DFT results

At the HSEsol level, Ag2ZnO2 (I4/mmm) shows a computed band-gap energy of 2.0 eV.
At the Boltzmann transport at a constant relaxation time (r2SCAN's bands fitted to HSE06's, with spin-orbit coupling) level, CaCu<sub>2</sub>O<sub>2</sub> (I4<sub>1</sub>/amd) (temperature: 600, bands: hse06, doping: 21) shows a maximum p-type power factor at 600 K (τ = 10 fs) of 21.6 μW/(cm K²), a best-axis power factor S²σ at optimal hole doping at 600 K for a relaxation time of 10 fs of 28.2 μW/(cm K²) and a p-type power factor anisotropy at 600 K (best-axis peak over worst-axis value at the same doping) of 3.3.
At the DFT-HSE06 level, LaAlN<sub>2</sub> (I-42d) shows a low-frequency dielectric constant of 25.
According to r2SCANh, ScMg<sub>3</sub>Al<sub>5</sub>C<sub>6</sub> (Cm) has an average volume per atom of 12 Å³ per atom.
According to r2SCAN+rVV10, monoclinic LaS<sub>2</sub> has an average volume per atom of 23 Å³ per atom. In the lab, LaS2 (Pnma) shows a volume of 22.93 Å³/atom (diffraction).
At the r2SCAN, for the best-conducting or the mean polarisation level, Pd<sub>2</sub>PtAl<sub>6</sub> (P-3m1) shows an energy ħω_pl of the lowest plasma resonance (highest-conductivity or mean polarisation) of 2.95 eV.
According to r2SCAN+D4, HgV<sub>2</sub>O<sub>6</sub> (C2/m) has an incompressibility of 70 GPa.
According to r2SCAN, for the best-conducting or the mean polarisation, Li<sub>2</sub>ZnGa (P-43m) has an energy ħω_pl of the lowest plasma resonance (highest-conductivity or mean polarisation) of 1.99 eV.
According to r2SCAN+U, Na4NpO5 (I4/m) has an incompressibility of 56 GPa.
At the r2SCAN+rVV10 level, Li<sub>3</sub>VS<sub>4</sub> (P-43m) shows a computed band-gap energy of 2.1 eV.
According to r2SCAN, for the best-conducting or the mean polarisation, AuZn<sub>2</sub> (Pnma) (wavelength: 633, thickness: 10) (remark: above a zero of ε1 at 7.31 eV that is too damped to count) has an energy ħω_pl of the lowest plasma resonance (highest-conductivity or mean polarisation) of 12.34 eV.
At the DFT-r2SCAN level, Mg<sub>6</sub>NiPd<sub>5</sub> (P-3m1) shows an average volume per atom of 15 Å³ per atom.
According to DFT-r2SCAN, HfSnO<sub>4</sub> (Cmmm) has an average volume per atom of 12 Å³ per atom.
At the HSEsol level, IrB (F-43m) shows a total magnetic moment per atom of 0.0 μB/atom.
At the DFT-r2SCAN level, Li<sub>2</sub>C<sub>2</sub>O<sub>4</sub> (P2<sub>1</sub>/c) shows an incompressibility of 52 GPa.
At the r2SCAN+rVV10 level, B4O3N2 (Fmm2) shows a density of 2.29 g/cc, an E<sub>hull</sub> (compound itself excluded from the hull) of 98 meV atom⁻¹ and a cohesive energy per atom of 6.78 eV atom⁻¹.
According to DFT-r2SCAN, elpasolite Cs<sub>2</sub>NaScF<sub>6</sub> (Fm-3m) has an incompressibility of 42 GPa.
At the r2SCAN+rVV10 level, 1T-NbSe<sub>2</sub> shows an average volume per atom of 22 Å³ per atom. Experiment gives NbSe2 (P-6m2) a volume of 21.56 Å³/atom (diffraction).
At the Boltzmann equation in r2SCAN level, MnGe<sub>3</sub>O<sub>8</sub> (Cmmm) (temperature: 300) (remark: without scattering by spins) shows a directionally averaged lattice contribution to the thermal conductivity at room temperature (DFT, r2SCAN) of 40.1 W/m-K, a lattice contribution to the thermal conductivity along the least conducting axis at room temperature, calculated by solving the BTE with the r²SCAN functional of 32.32 W/m-K and a ratio of largest to smallest principal lattice thermal conductivity at room temperature from the phonon Boltzmann equation at the r²SCAN level of 1.60.
According to DFT-HSE06, LuCu<sub>6</sub>Ta<sub>7</sub>O<sub>22</sub> (C2) (temperature: 300) has an average isotopically pure lattice thermal conductivity at room temperature (BTE, HSE06) of 1.69 W/m-K, a four-phonon scattering fraction for heat-carrying phonons at room temperature (BTE, HSE06) of 13.7 % and a phonon MFP at 50% of cumulative κ<sub>L</sub> at room temperature from the HSE06 Boltzmann transport equation of 15.3 nm.
At the r2SCAN+rVV10 level, pyrite-type RhTe<sub>2</sub> shows a total magnetic moment per atom of 0.0 μB/atom.
At the DFT-r2SCAN level, Ca<sub>2</sub>YC<sub>6</sub> (Immm) shows an incompressibility of 79 GPa.
According to DFT-HSE06, Ag<sub>2</sub>MgGeTe<sub>4</sub> (I-42m) has a computed direct gap E<sub>g</sub>^dir of 0.81 eV.
According to DFT-r2SCAN, ScSi (I4<sub>1</sub>/amd) has a density of 3.36 g/cc, an E<sub>hull</sub> (compound itself excluded from the hull) of 31 meV atom⁻¹, a cohesive energy per atom of 5.19 eV atom⁻¹ and an electronic density of states at the Fermi level N(E<sub>F</sub>) of 0.64 per eV per atom. In the lab, ScSi (CrB type, Cmcm) shows a density of 3.36 g/cm³.